Experiment gives Sn (diamond cubic (alpha-Sn), Fd-3m) a highest zone-centre phonon of 198 cm⁻¹ (film, 300 K, Raman spectroscopy). alpha-elemental tin (Fd-3m) was studied in LAK (remark: without LO-TO splitting), where its top zone-centre optical mode equals 180 cm^-1. 1T-TaSe2 (P-3m1) (+2% biaxial strain in the (0001) plane, other dimensions held) was studied in rev-vdW-DF2 (remark: without LO-TO splitting), where its top zone-centre optical mode equals 252 cm^-1. Within MACE-MPA-0+D3(BJ) (machine-learned potential), HfZr3O8 (C222) (remark: without LO-TO splitting) is found to have a top zone-centre optical mode of 705 cm^-1. A sheet of WMoSe4 (+1% biaxial strain in its plane) was studied in GFN1-xTB (tight binding) (remark: without LO-TO splitting), where its top zone-centre optical mode equals 304 cm^-1. Within PET-OMAD-S (machine-learned potential), NiSi2 (Fm-3m) (-2% uniaxial strain along [111]) (remark: without LO-TO splitting) is found to have a top zone-centre optical mode of 335 cm^-1. Experiment gives Si (diamond, Fd-3m) a highest zone-centre phonon of 520.2 cm⁻¹ (single crystal, 298 K, Raman scattering). open-framework elemental silicon (Si24) was studied in LDA (remark: without LO-TO splitting), where its top zone-centre optical mode equals 538 cm^-1. CuAl3 (Pm-3m) was studied in GGA-PBE (remark: without LO-TO splitting), where its top zone-centre optical mode equals 321 cm^-1. SrCd2Sb2 (P-3m1) was studied in GGA-PBEsol (remark: without LO-TO splitting), where its top zone-centre optical mode equals 140 cm^-1. TaSi3C2Ge2 (P3m1) was studied in GFN1-xTB (tight binding) (remark: without LO-TO splitting), where its top zone-centre optical mode equals 921 cm^-1. In experiments on unstrained HfO2 (P21/c), the highest zone-centre phonon is 773 cm⁻¹ (Raman scattering). Within GGA-PBEsol, rutile hafnium dioxide (uniaxial strain ∥ [110]: +1%) (remark: without LO-TO splitting) is found to have a top zone-centre optical mode of 790 cm^-1. δ-titanium(III) nitride (+3% shear, axes [001] and [110]) was studied in PET-MAD-S 1.6 (machine-learned potential) (remark: without LO-TO splitting), where its top zone-centre optical mode equals 538 cm^-1. Within GGA-PBE, an isolated sheet of vanadium(IV) sulfide (VS2) (under an in-plane biaxial strain of +3%) (remark: without LO-TO splitting) is found to have a top zone-centre optical mode of 402 cm^-1. In2SbCl (Pmn2_1) was studied in GGA-PBEsol (remark: without LO-TO splitting), where its top zone-centre optical mode equals 216 cm^-1. Pt2Cu3 (P-3m1) was studied in SevenNet-0 (machine-learned potential) (remark: without LO-TO splitting), where its top zone-centre optical mode equals 229 cm^-1. SrCaPd4As4 (C2/m) was studied in SevenNet-0 (machine-learned potential) (remark: without LO-TO splitting), where its top zone-centre optical mode equals 185 cm^-1. Al2PSb (P3m1) was studied in PBEsol+D3 (remark: without LO-TO splitting), where its top zone-centre optical mode equals 423 cm^-1. Within PET-OMat-S (machine-learned potential), GaNbC2 (P6_3mc) (remark: without LO-TO splitting) is found to have a top zone-centre optical mode of 772 cm^-1. holmium monoarsenide (HoAs) (Fm-3m) was studied in MACE-MPA-0 (machine-learned potential) (remark: without LO-TO splitting), where its top zone-centre optical mode equals 156 cm^-1. Within SevenNet-0 (machine-learned potential), HfZr3C2Ge2 (Cmm2) (remark: doubtful: it relaxed to a cell whose proportions differ from the given one's by over 8%; without LO-TO splitting) is found to have a top zone-centre optical mode of 672 cm^-1. Si2N2O (Cmc21) (+3.6% biaxial strain in the (010) plane) was studied in GGA-PBEsol (remark: without LO-TO splitting), where its top zone-centre optical mode equals 991 cm^-1. Within GGA-PBE, CdPbSeTe (P3m1) (remark: without LO-TO splitting) is found to have a top zone-centre optical mode of 156 cm^-1. Within GGA-PBEsol, AlGaO3 (R3c) (biaxial ε_∥ = -2%, (11-20) plane) (remark: without LO-TO splitting) is found to have a top zone-centre optical mode of 740 cm^-1. cubic vanadium(IV) carbide (20 GPa) was studied in MS2 (remark: without LO-TO splitting), where its top zone-centre optical mode equals 646 cm^-1. Experiment gives unstrained GaS (β, P63/mmc) a highest zone-centre phonon of 359.9 cm⁻¹ (298 K, A1g mode, Raman). Within PBE+D3(BJ), β-gallium monosulfide (biaxial ε_∥ = +3%, (0001) plane) (remark: without LO-TO splitting) is found to have a top zone-centre optical mode of 338 cm^-1.